{"formula": "Ga1 In3 P4", "sg": "P-43m", "xc": "HSE06@PBE", "calculated band gap [eV]": 1.56, "experiment": "In0.75Ga0.25P (P63mc): band gap = 1.6 eV (nanostructure, 10 K, photoluminescence assigned to band-to-band emission)"}
{"formula": "Nb1 O5 Ta1", "sg": "P1", "case": "P1 order with 67% unlike pairs", "xc": "optB88-vdW", "remark": "doubtful: the cells may differ in a second way, such as a distortion that only some of them made, so their differences needn't come from the stated change", "calculated band gap [eV]": 2.05}
{"formula": "F3 P3 Y4", "sg": "P2/m", "xc": "DFT-PBE", "calculated band gap [eV]": 0.16}
{"formula": "Mg4 O8 Si1 Sn1", "sg": "F-43m", "xc": "HSE06@PBE", "calculated band gap [eV]": 4.76}
{"formula": "Cu3 Ge2 Pd3", "sg": "R-3m", "case": "at 4 GPa", "xc": "LAK", "calculated band gap [eV]": 0.00}
{"formula": "Al3 Ga1 In2 N6", "sg": "P31m", "case": "P31m order with 33% unlike pairs", "xc": "DFT (r2SCAN)", "calculated band gap [eV]": 1.51}
{"formula": "Br1 Mo1 P1", "sg": "P-6m2", "xc": "DFT (LDA)", "calculated band gap [eV]": 0.00}
{"formula": "Ag3Zn3CdSn", "sg": "Pmm2", "xc": "rev-vdW-DF2", "calculated band gap [eV]": 0.00}